- BiOF (Pnma): hybrid DFT (HSE06) computed smallest direct gap 4.65 eV; vs experiment: BiOF (P4/nmm): band gap = 3.64 eV (optical gap)
- simple cubic As: DFT-PBE formation energy per atom 0.12 eV per atom; vs experiment: As (yellow): formation enthalpy = 14.6 kJ/mol (relative to grey arsenic)